[r2SCAN meta-GGA] triclinic Li₂W₂O₇ (#2), ε_biax = -1% in the (001) plane: electron effective mass = 3.57 m₀
[PET-OMat-S (machine-learned potential)] monoclinic Cd₃Be₃S₅Se (#8): bulk modulus K = 64 GPa
[DFT (PBE)] rhombohedral La₂CoNi (#160), at 4 GPa: density of states within about 0.2 eV of the Fermi energy = 1.204 states/eV per atom
[DFT (PBE)] Sn₃Ge₅S₃Se₅, two-dimensional structure (remark: doubtful): VBM depth below vacuum = 4.78 eV
[RPBE] orthorhombic WTiO₄ (#65): cell volume per atom = 11.3 Å^3/atom
[DFT-LDA] tetragonal BiCuSeO (#129), at 4 GPa: cell volume per atom = 16.1 Å^3/atom
[DFT-LDA] CsCl-type TiRu, ε_biax = -1.6% in the (110) plane: density of states within about 0.2 eV of the Fermi energy = 0.275 states/eV per atom, ⟨v_F⟩ = 6.795 10⁵ m/s
[PBE+D3(BJ)] trigonal W₂Mo₂S₃Se₅ (#156), ε_biax = -1.6% in the (0001) plane: cell volume per atom = 18.3 Å^3/atom
[PBEsol0] tetragonal K₂TaNbO₆ (#123), shear strain of +1.8% between the [001] and [100] directions (remark: doubtful: it includes the strain energy of another functional's geometry): E(ε) − E(0) = 1.173 meV per atom
[HSE06+D3(BJ)-ATM] monoclinic GeSiN₂O (#9): computed smallest direct gap = 5.462 eV
[r2SCAN meta-GGA] tetragonal W₂Si₃C₅ (#119): enthalpy of formation = 0.12 eV per atom
[LDA (VWN)] Ni2In2Bi (P3m1): computed E_g = 0.00 eV
[SevenNet-0 (machine-learned potential)] orthorhombic TiVSi₄ (#38) (remark: without LO-TO splitting): ω_max(Γ) = 364 1/cm
[rSCAN] tetragonal WMoO₆ (#99) (remark: doubtful): electron effective mass = 0.25 m₀
[HSE06@PBE] cubic Cs₄SnS₄ (#215): computed E_g = 3.48 eV
[DFT-LDA] akimotoite (MgSiO₃) (#148): mass density = 3.882 g/cm^3, nearest-neighbor distance averaged over all atoms = 1.801 angstrom, unit-cell edge length a = 4.705 angstrom, cell length c = 13.44 angstrom, shortest distance between magnesium and a neighbouring atom = 1.977 angstrom [experiment: density = 3.795 g/cm³ (ilmenite structure, 298 K), a = 4.728, c = 13.558 Å (single crystal, single-crystal X-ray diffraction)]